{"formula": "WZ AlAs", "case": "under uniaxial strain of -3.6% in the [0001] direction", "experiment": "unstrained AlAs (F-43m): band gap = 2.16 eV", "xc": "HSE06 hybrid DFT", "computed bandgap [eV]": 2.04}
{"formula": "Cs2SeS2", "sg": "Cmc21, #36", "xc": "vdW-DF-cx", "computed bandgap [eV]": 1.10}
{"formula": "AuLa5", "sg": "P4/mmm, #123", "xc": "HSE06 hybrid DFT", "computed bandgap [eV]": 0.00}
{"formula": "SnAgSr", "sg": "P63/mmc, #194", "case": "lattice fixed to that of BaAgSn", "xc": "HSE06 hybrid DFT", "computed bandgap [eV]": 0.00}
{"formula": "ZnRa2TeO6", "sg": "Fm-3m, #225", "xc": "M11-L", "computed bandgap [eV]": 1.30}
{"formula": "Tl2Au2Se3S", "sg": "Amm2", "case": "+2.4% uniaxial strain along [010]", "xc": "HSE06 hybrid DFT", "remark": "doubtful", "computed bandgap [eV]": 0.42}
{"formula": "SnMg3SrN4", "sg": "Cm, #8", "case": "(001) biaxial strain, ε∥ = +2.25%, ε⊥ = 0", "xc": "GW (G₀W₀@HSE06)", "computed bandgap [eV]": 2.32}
{"formula": "zinc-blende Si0.5Ge0.5", "case": "under uniaxial strain of +1.2% in the [001] direction", "experiment": "Si0.5Ge0.5 (alloy, amorphous): optical gap = 1.45 eV (film, hydrogenated a-Si,Ge:H, about 50 at.% Ge, glow discharge, Tauc plot)", "xc": "HSE06 hybrid DFT", "computed bandgap [eV]": 1.02}
{"formula": "YLa3S8", "sg": "P1, #1", "xc": "PBE0", "computed bandgap [eV]": 3.31}
{"formula": "HgLaS2", "sg": "Pmma, #51", "case": "lattice fixed to that of LaAuS2", "xc": "r2SCAN+SOC", "computed bandgap [eV]": 0.00}
{"formula": "LaSr3O4", "sg": "C2/m, #12", "xc": "HSE06 hybrid DFT", "computed bandgap [eV]": 0.00}
{"formula": "TlTeO3F", "sg": "P21/m, #11", "xc": "HSE06 hybrid DFT", "computed bandgap [eV]": 2.58}